DFT results

Compound & Symmetry & System & Functional & Remark & Result & experimental value \\
\hline
CoIn₃Ni₂ & No. 123 & - & r2SCAN meta-GGA & - & lowest optical phonon frequency at Γ (imaginary shown as negative) 83.50 cm^-1 & - \\
MgHfF6 & Fm-3m & - & MGGAC & doubtful & me* 5.91 m_0 & - \\
As₂Ga₃N & No. 156 & at 6 GPa & r2SCAN meta-GGA & - & DOS within ~0.2 eV of EF 0.075 states/eV per atom & - \\
PdTe₅ & No. 10 & - & r2SCAN meta-GGA & - & DOS within ~0.4 eV of EF 0.404 states/eV per atom & - \\
Ba2SrMg & P4/mmm & on the lattice of Ba2SrZn & GGA-PBEsol & doubtful & Fermi velocity averaged over the Fermi surface 2.284 10⁵ m/s & - \\
Cd₅CuPd₂ & No. 65 & on the lattice of Pd2Cd5Au & PET-OMat-S (machine-learned potential) & doubtful: it relaxed to a cell whose proportions differ from the given one's by over 8%; without LO-TO splitting & highest Γ-point phonon frequency 164 cm^-1 & - \\
AuGeZr₄ & No. 97 & - & DFT-LDA & - & average volume per atom 20 A^3/atom & - \\
La2Fe2Al2C & C2/m & -0.8% biaxial strain in the (001) plane & HSE06 hybrid DFT & - & DOS within ~0.2 eV of EF 0.319 states/eV per atom; strain energy per atom 1.160 meV per atom; average in-plane stress (σxx + σyy)/2 (tensile > 0) -1.307 GPa & - \\
TaNbPt2Au8 & C2/m & - & r2SCAN meta-GGA & - & D_calc 18.16 g/cm^3; ⟨dNN⟩ 2.830 angstrom; lattice parameter a 8.149 angstrom; lattice constant b 7.876 angstrom; unit cell dimension c 6.702 angstrom; lattice angle β of the conventional cell 107.7 degrees & - \\
Au2Pd2SnSb & R3m & on the lattice of Au2In2SnSb & r2SCAN meta-GGA & - & ρλ along the c-axis 24.63 10⁻¹⁶ Ω m² & - \\
GeO2 & I-4m2 & - & r2SCAN meta-GGA & - & average volume per atom 17 A^3/atom & GeO2 (P42/mnm): volume 9.23 Å³/atom (diffraction) \\
Mg3Pt2Au & P4/mmm & -0.75% biaxial strain in the (110) plane & SCAN & - & DOS within ~0.2 eV of EF 0.218 states/eV per atom & - \\
HKO₂Se & No. 11 & - & HSE06 hybrid DFT & - & enthalpy of formation -0.9 eV per atom & - \\
CuNbNi₂ & No. 139 & - & GGA-PBEsol & - & average volume per atom 12 A^3/atom & - \\
Li₂S₂ScSe₂Tl & No. 1 & -2.25% uniaxial strain along [010], other dimensions held & PET-MAD-S 1.6 (machine-learned potential) & - & lowest optical phonon frequency at Γ (imaginary shown as negative) 63.73 cm^-1 & - \\
GaAl2As2Sb & Cm & - & evGW0@r²SCAN & - & calculated band gap Eg 1.8 eV & - \\